Calculated properties

Task: estimate the GFN1-xTB (tight binding) result for Ge2Si5C5 (Cm) (at a pressure of 3 GPa).
Answer: DOS within ~0.4 eV of E_F 0.153 states/eV per atom

Task: estimate the DFT (PBE) result for ordered Zr0.5Ti0.5N (P4/mmm).
Answer: lattice constant a 3.152 Å, lattice parameter c 4.436 Å, density 6.294 g/cm3 and mean NN distance 2.218 Å

Q: What does GFN1-xTB (tight binding) give for ordered MoS1.25Se0.75 (P3m1) (remark: doubtful: it relaxed to a cell whose proportions differ from the given one's by over 8%)?
A: The V/N is 18.7 Å^3/atom.

Q: What does DFT-LDA give for TaTiSe2Te2 (P3m1)?
A: The DOS within ~0.2 eV of E_F is 0.770 states/eV per atom.

Task: estimate the DFT (PBEsol) result for WNi3GeSi3 (Pm).
Answer: DOS within ~0.2 eV of E_F 0.407 states/eV per atom

Q: What does DFT (PBEsol) give for zirconium vanadium tungsten carbide (ZrVWC2) (R3m)?
A: The DOS within ~0.2 eV of E_F is 0.333 states/eV per atom, the orientationally averaged unscreened plasma frequency is 4.157 eV, the Drude ħω_p (ab-plane component) is 4.164 eV, the free-carrier plasma energy in the c direction is 4.145 eV, the orientationally averaged ρλ figure of merit is 15.08 10⁻¹⁶ Ω m² and the ρ_0λ within the basal plane is 15.07 10⁻¹⁶ Ω m².

Task: estimate the DFT (PBE) result for intermetallic FeCoPd (Pmm2) (cell parameters taken from FeCoNi).
Answer: magnetization M 1.51 μ_B/atom

Task: estimate the DFT (PBE) result for LaLuO2S (P3m1) (under biaxial strain of -1.5% in the (0001) plane) (remark: doubtful).
Answer: lattice parameter c 8.219 Å and min. O–1NN distance 1.975 Å

Task: estimate the PBE+D3(BJ) result for chromic anhydride (Ama2) (-3.6% equibiaxial strain in (001), other strain components zero).
Answer: mean NN distance 1.623 Å, min. O–1NN distance 1.580 Å and distance from oxygen to the furthest atom in its first coordination sphere 1.746 Å

Q: What does DFT-LDA give for berndtite (stannic sulfide) (P-3m1)?
A: The ΔE (vs. I-42d phase) is -120.3 meV per atom.

Q: What does GW (G0W0@PBE) give for CaPbC2O6 (R-3)?
A: The calculated lowest direct band-gap energy E_dir is 6.210 eV.

Task: estimate the DFT (PBE) result for HfSi3C2Ge2 (P3m1).
Answer: DOS within ~0.2 eV of E_F 0.331 states/eV per atom

Task: estimate the DFT (PBEsol) result for intermetallic Ni3Sn4 (C2/m) (-1.5% axial strain in the [001] direction).
Answer: distance from nickel to the furthest atom in its first coordination sphere 2.734 Å and mean transverse normal strain 0.505 %

Q: What does BLYP give for chalcopyrite zinc germanium diarsenide?
A: The V/N is 25.5 Å^3/atom.
As measured, it has a volume of 22.40 Å³/atom (diffraction).

Q: What does DFT-LDA give for nickel hexathiohypodiphosphate (C2/m) (remark: doubtful: the gap is so narrow that the bands may be inverted)?
A: The electron effective mass is 1.11 mₑ.

Task: estimate the DFT-LDA result for intermetallic NiAuCu2Sn4 (P3m1) (remark: doubtful: it includes the strain energy of another functional's geometry).
Answer: heat of formation -0.15 eV per atom

Q: What does r2SCAN meta-GGA give for PdNi7Ge4Si4 (Pm)?
A: The DOS within ~0.4 eV of E_F is 0.287 states/eV per atom.

Task: estimate the PET-MAD-S 1.6+D3(BJ) (machine-learned potential) result for Ga4AlAsPSb3 (Cm).
Answer: B_0 60 GPa

Task: estimate the LAK result for GeSi5N8 (Pm).
Answer: calculated lowest direct band-gap energy E_dir 5.300 eV

Task: estimate the Stillinger-Weber (force field) result for ordered Cd0.5Zn0.5S (P3m1).
Answer: V/N 22.2 Å^3/atom

Task: estimate the r2SCAN meta-GGA result for calcium lead titanium oxide (CaPbTi2O6) (P4mm) (+1.5% axial strain in the [110] direction).
Answer: directionally averaged hole effective mass (harmonic mean) 0.544 mₑ

Task: estimate the DFT (PBEsol) result for double perovskite Ba2ScNbO6 (Fm-3m) (under biaxial strain of +0.8% in the (001) plane).
Answer: static k value 60.1
In the lab, unstrained Ba2ScNbO6 (phase not stated) shows a static permittivity of 35.7 (ceramic, microwave).

Task: estimate the MACE-MPA-0 (machine-learned potential) result for CdInAlO4 (R3m) (-1.5% uniaxial strain along [0001]) (remark: without LO-TO splitting).
Answer: highest Γ-point phonon frequency 660 1/cm

Q: What does PET-MAD-S 1.6 (machine-learned potential) give for GeMoS4 (Imma)?
A: The V/N is 20.0 Å^3/atom.